First-principles data

Cd2HgZn3S6 (#156) (-1% biaxial strain parallel to (10-10)) was studied in HSE06, where its theoretical smallest direct gap equals 1.900 eV.
When unstrained Ga2SeTe2 (defect zincblende, vacancies without long-range order, F-43m) is measured, the band gap is 1.27 eV (optical transmission and reflectance). Within HSE06, Ga2SeTe2 (#9) (-1.5% biaxial strain parallel to (010)) is found to have a theoretical smallest direct gap of 1.895 eV.
In2C3N6 (#12) (uniaxial [100] strain of +1.5%) was studied in HLE17, where its theoretical smallest direct gap equals 1.879 eV.
BeCdHgSe3 (#156) (in the BeCdHgS3 lattice) was studied in PBEsol, where its theoretical smallest direct gap equals 0.513 eV.
Within HSEsol, HfRuCoAl (#216) (remark: doubtful) is found to have a theoretical smallest direct gap of 0.551 eV.
RbAgMgCl4 (#107) (in the RbKMgCl4 lattice) was studied in DD-r2SCANH, where its theoretical smallest direct gap equals 6.421 eV.
Within BLYP, Rb3TlCl4 (#139) (-1.5% biaxial strain parallel to (100)) is found to have a theoretical smallest direct gap of 3.859 eV.
In experiments on unstrained Lu2Si2O7 (C2/m), the optical gap is 7.15 eV (10 K, exciton peak in synchrotron VUV luminescence excitation). Within DD-RSH-CAM+SOC, C-type lutetium pyrosilicate (-1.5% biaxial strain parallel to (100)) is found to have a theoretical smallest direct gap of 8.667 eV.